{"compound": "cubic potassium tantalum oxide", "system": "ε_biax = +2.4% in the (001) plane", "lab value": "unstrained KTaO3 (Pm-3m): volume = 12.69 Å³/atom (298 K, diffraction)", "method": "PET-OMat-S (machine-learned potential)", "volume per atom [A^3/atom]": 13.6}
{"compound": "rock-salt sodium bromide", "space_group": "Fm-3m", "system": "-1% uniaxial strain parallel to [001]", "lab value": "unstrained NaBr (Fm-3m): volume = 26.64 Å³/atom (diffraction)", "method": "WC", "volume per atom [A^3/atom]": 26.2}
{"compound": "CuIr", "space_group": "P4/mmm", "method": "TPSS", "volume per atom [A^3/atom]": 13.1}
{"compound": "B1 scandium monoarsenide", "system": "ε_biax = +2% in the (001) plane", "lab value": "unstrained ScAs (Fm-3m): volume = 20.39 Å³/atom (diffraction)", "method": "DFT (PBEsol)", "volume per atom [A^3/atom]": 20.5}
{"compound": "WVN2", "space_group": "P-6m2", "method": "DFT (PBEsol)", "volume per atom [A^3/atom]": 9.3}
{"compound": "beryllium molybdate (BeMoO4)", "space_group": "F-43m", "method": "DFT (r2SCAN)", "volume per atom [A^3/atom]": 19.7}
{"compound": "wurtzite BP", "space_group": "P63mc", "system": "+3% uniaxial strain along [0001]", "lab value": "unstrained BP (F-43m): volume = 11.77 Å³/atom (diffraction)", "method": "DFT (PBEsol)", "volume per atom [A^3/atom]": 11.9}
{"compound": "L12 HfIr3", "system": "ε_biax = +2.4% in the (001) plane", "lab value": "unstrained HfIr3 (Pm-3m): volume = 15.23 Å³/atom (diffraction)", "method": "DFT-LDA", "volume per atom [A^3/atom]": 15.2}
{"compound": "lutecium (Lu)", "space_group": "P63/mmc", "lab value": "volume = 29.69 Å³/atom (diffraction)", "method": "DFT (r2SCAN)", "volume per atom [A^3/atom]": 29.0}
{"compound": "B2 MgSc", "space_group": "Pm-3m", "method": "DFT (PBEsol)", "volume per atom [A^3/atom]": 22.6}
{"compound": "B2 TiRu", "space_group": "Pm-3m", "system": "at 1.5 GPa", "lab value": "TiRu (Pm-3m) at ambient pressure: volume = 14.42 Å³/atom (diffraction)", "method": "PET-OMat-S (machine-learned potential)", "volume per atom [A^3/atom]": 14.5}
{"compound": "w-boron nitride", "lab value": "BN (F-43m): volume = 5.91 Å³/atom (diffraction)", "method": "revPBE+D3(BJ)", "volume per atom [A^3/atom]": 5.9}
{"compound": "As2K4Zn", "space_group": "R-3m", "lab value": "volume = 36.67 Å³/atom (293 K, diffraction)", "method": "PET-OMAD-S (machine-learned potential)", "volume per atom [A^3/atom]": 35.5}
{"compound": "3C-metallic silver", "lab value": "volume = 16.87 Å³/atom (diffraction)", "method": "DFT (PBE)", "volume per atom [A^3/atom]": 17.8}
{"compound": "anti-CdI2-type ditantalum carbide", "lab value": "volume = 13.77 Å³/atom (293 K, diffraction)", "method": "DFT (PBEsol)", "volume per atom [A^3/atom]": 13.6}
{"compound": "wurtzite zinc monoxide", "space_group": "P63mc", "system": "ε_biax = -1% in the (0001) plane", "lab value": "unstrained ZnO (P63mc): volume = 11.80 Å³/atom (diffraction)", "method": "PET-MAD-S 1.6 (machine-learned potential)", "volume per atom [A^3/atom]": 11.7}
{"compound": "fcc elemental potassium", "lab value": "K (Im-3m): volume = 75.62 Å³/atom (diffraction)", "method": "DFT (r2SCAN)", "volume per atom [A^3/atom]": 76.8}
{"compound": "ordered In0.5Al0.5P", "space_group": "P-4m2", "system": "+0.8% uniaxial strain parallel to [110]", "method": "PET-OMat-S (machine-learned potential)", "volume per atom [A^3/atom]": 23.5}
{"compound": "rock-salt potassium fluoride", "system": "ε_biax = -1% in the (001) plane", "lab value": "unstrained KF (Fm-3m): volume = 19.11 Å³/atom (diffraction)", "method": "PET-OMat-S (machine-learned potential)", "volume per atom [A^3/atom]": 19.6}
{"compound": "cubic dimagnesium germanide", "system": "at a pressure of 3 GPa", "method": "DFT (PBE)", "volume per atom [A^3/atom]": 20.8}
{"compound": "MgPd3", "space_group": "I4/mmm", "method": "DFT (PBE)", "volume per atom [A^3/atom]": 15.7}
{"compound": "Ta2W3", "space_group": "R-3m", "method": "EAM (force field)", "volume per atom [A^3/atom]": 16.6}
{"compound": "MgSSeZn", "space_group": "Pmm2", "system": "ε_biax = +0.8% in the (010) plane", "method": "PET-OMat-S (machine-learned potential)", "volume per atom [A^3/atom]": 23.6}
{"compound": "InBN2", "space_group": "P-4m2", "system": "-3% biaxial strain in the (001) plane", "method": "DFT (PBEsol)", "volume per atom [A^3/atom]": 9.5}